## Pt4GeSi in P-6m2
DFT-PBE results
ρ: 15.64 g/cm^3
mean nearest-neighbour (NN) spacing: 2.549 Å
a: 4.159 Å
c lattice constant: 6.246 Å
average distance from the Pt site to its first coordination shell: 2.850 Å

## intermetallic PtSn4 in Ccce, no. 68
DFT-PBE results
mean density of states in a window of roughly ±0.2 eV centred on E_F: 0.304 states/eV per atom

## zinc-blende AlP in F-43m, +2.4% uniaxial strain along [110]
DFT (LDA) results
remark: doubtful: the result may have an error that comes from the set-up or the analysis
electron band mass: 0.34 m_0

## theta-dinickel silicide
DFT-r2SCAN results
mean atomic volume: 11 Å3/atom
measured: volume = 10.22 Å³/atom (diffraction)

## Ti2N2O in Cmc21, no. 36
DFT-PBE results
a: 10.10 Å
lattice constant b: 6.052 Å
c lattice constant: 5.465 Å
ρ: 2.779 g/cm^3
mean nearest-neighbour (NN) spacing: 1.860 Å
minimum first-shell distance around Ti: 1.826 Å

## PbGeCSi in Pm, +1% biaxial strain in the (001) plane
DFT-PBEsol results
mean atomic volume: 22 Å3/atom

## MoTeSe in R3m, +2% biaxial strain in the (0001) plane
optB88-vdW results
computed band gap E_g: 0.4 eV

## calcium lead zirconium oxide CaPbZr2O6 in Amm2, no. 38, under 4 GPa pressure
DFT-PBEsol results
longest Zr bond length in the first coordination shell: 2.218 Å
ΔV/V_0: -3.083 %

## tin zinc oxide SnZnO2 in P4mm, no. 99
r2SCAN+rVV10 results
remark: doubtful: it includes the strain energy of another functional's geometry
ΔE_f: -1.3 eV atom⁻¹

## sodium scandium oxide NaScO2 in I41/amd, no. 141, under 4.5 GPa pressure
rVV10 results
computed E_g^dir: 3.526 eV

## ordered Sn0.5Si0.5S2 in C2, no. 5
PBE+D3 results
electron band mass: 0.67 m_0

## intermetallic Ag2In in Pmm2, no. 25
DFT-PBEsol results
mean density of states in a window of roughly ±0.4 eV centred on E_F: 0.301 states/eV per atom

## CrMoN2 in P-3m1, +2% biaxial strain in the (0001) plane
MACE-MPA-0 (machine-learned potential) results
strain energy: 14.10 meV/atom
⟨σ_∥⟩ (tension positive): 11.39 GPa

## LiRhAl2 in Fm-3m
DFT-PBEsol results
ΔE_f: -0.7 eV atom⁻¹

## tantalum niobium oxide TaNbO5 in Pmc21, no. 26
DFT-PBE results
remark: doubtful
hole effective mass (harmonic mean over directions): 5.138 m_0

## Ge2BiAsTe5 in P3m1, no. 156
r2SCAN+rVV10 results
remark: doubtful: it includes the strain energy of another functional's geometry
ΔE_f: -0.1 eV atom⁻¹